Simulation summary

We ran LAK on tetragonal Pd2 Si2 Th1 in I4/mmm (+2.4% biaxial strain in (001), no Poisson relaxation) and found that its theoretical band gap is 0.00 eV.
When monoclinic ordered SnPtS3.5Se0.5 in Cm is calculated with revPBE (remark: doubtful: it includes the strain energy of another functional's geometry), the formation energy is -0.32 eV per atom.
When monoclinic antimony trisulfide in C2/m is calculated with PBE+D4, the volume is 23.8 Å³ per atom. In experiments on Sb2S3 (Pnma), the volume is 24.16 Å³/atom (diffraction).
When trigonal ordered SnS0.75Se0.25Te in P3m1 is calculated with DFT (PBE), the theoretical band gap is 0.00 eV.